## Zr2InC MAX phase in P63/mmc
WC results
DOS near E<sub>F</sub> (about ±0.2 eV): 0.292 states/eV per atom

## antifluorite Li2Se in Fm-3m
PBE results
remark: without LO-TO splitting
maximum zone-center phonon frequency (no LO-TO splitting): 340 1/cm

## AsSb3 in Cm, -0.5% biaxial strain in the (100) plane
r²SCAN results
calculated electronic band gap: 0.0 eV

## h-BN, at 0.5 GPa
GFN1-xTB (tight binding) results
average volume per atom: 9 Å3/atom
lab value: BN (P63/mmc) at ambient pressure: volume 9.04 Å³/atom (diffraction)